First-principles data

When YPdAs [P-6m2, No. 187] is calculated with r²SCAN, the resistivity times mean free path, ρλ (in the basal plane) is 27.07 10⁻¹⁶ Ω m² and the resistivity times mean free path, ρλ (along c) is 15.60 10⁻¹⁶ Ω m².

When AgSnGaF6 [P312, No. 149] is calculated with HSE06, the calculated smallest direct gap is 4.672 eV.

When MoNi [P4/nmm, No. 129] is calculated with r²SCAN, the lowest optical phonon at the zone centre (negative if imaginary) is -36.01 cm⁻¹.

We ran GAM on LiTiTe2 [P-3m1, No. 164] (at the lattice parameters of LiScTe2) and found that its density of states within about 0.2 eV of the Fermi level is 0.697 states/eV per atom, its mean Fermi velocity is 0.977 10⁵ m/s, its spin polarisation near the Fermi level is 99.89 % and its largest spin moment on one atom is 1.053 μB.

When Na3TaSSe3 [R3m] is calculated with HLE16, the mean electronic relative permittivity is 2.189, the long-wavelength refractive index (mean over directions) is 1.480 and the birefringence (extraordinary less ordinary index) is -0.025.

When Zr3N2 [R-3m] (+2.4% uniaxial strain along [1-100], other dimensions held) is calculated with rev-vdW-DF2, the density of states within about 0.2 eV of the Fermi level is 0.531 states/eV per atom.

We ran rVV10 on TaB2F8 [C2/m, No. 12] (remark: doubtful: a missing or small moment may come from starting with too little spin, or none) and found that its density of states within about 0.4 eV of the Fermi level is 0.594 states/eV per atom.

We ran r²SCAN on NbCr2C2N [Amm2, No. 38] and found that its volume is 9.2 Å³/atom.

When Pb3Zn2Se2Te3 [R3m, No. 160] is calculated with GGA-PBEsol (remark: doubtful: the gap is so narrow that the bands may be inverted), the hole mass (harmonic mean over directions) is 0.322 m_e.

When SrPdCu4 [P-6m2, No. 187] is calculated with GGA-PBEsol (remark: without LO-TO splitting), the top optical phonon is 249 cm-1.

When NaYSSe [R3m, No. 160] is calculated with LDA, the mean electron mass is 0.48 m_e.

When SrCuBi [P-6m2, No. 187] is calculated with GGA-PBEsol, the lowest optical phonon at the zone centre (negative if imaginary) is 60.07 cm⁻¹.

We ran HSEsol on HgMg3S2Te2 [P3m1] and found that its calculated band gap is 1.28 eV.

We ran HSE06 on CaPbHf2O6 [Imm2] and found that its calculated smallest direct gap is 4.678 eV.

When MgAg2SiSe4 [I-4, No. 82] is calculated with PET-OMat-S (machine-learned potential), the volume is 25.8 Å³/atom.

We ran MACE-MPA-0 (machine-learned potential) on wolframite-type indium orthovanadate (-3% equibiaxial strain in (001)) and found that its energy relative to the unstrained cell is 16.95 meV/atom and its mean in-plane stress, positive in tension is -8.329 GPa.

When Ti4Si3C [Pm-3m, No. 221] is calculated with GGA-PBEsol, the transverse speed of sound in a polycrystal is 3.450 km/s and the elastic Debye temperature is 473.4 K.

When KAgC2 [P4/mmm] (-2.25% biaxial strain in the (110) plane) is calculated with HSE06, the lowest optical phonon at the zone centre (negative if imaginary) is 66.94 cm⁻¹.

We ran LDA on RbY2AgS4 [P-6m2, No. 187] (remark: without LO-TO splitting) and found that its top optical phonon is 323 cm-1.

When GaBiS4 [Cmmm] is calculated with LDA, the energy of formation is -0.10 eV/atom.

We ran LDA on indium monochloride [Cmcm, No. 63] (+0.75% equibiaxial strain in (001)) and found that its volume is 25.7 Å³/atom. When unstrained InCl (P213) is measured, the volume is 29.56 Å³/atom (diffraction).

We ran GW (G₀W₀@PBEsol) on GeSbO2I [I4mm, No. 107] and found that its calculated band gap is 1.90 eV.

When alpha-stannous sulfide (-2% uniaxial strain parallel to [001]) is calculated with GGA-PBEsol (remark: doubtful: it relaxed to a cell whose proportions differ from the given one's by over 8%), the volume is 23.3 Å³/atom. As measured, unstrained SnS (Pnma) has a volume of 24.31 Å³/atom (diffraction).

We ran LDA on SnTeS4 [C2/m, No. 12] and found that its energy of formation is -0.27 eV/atom.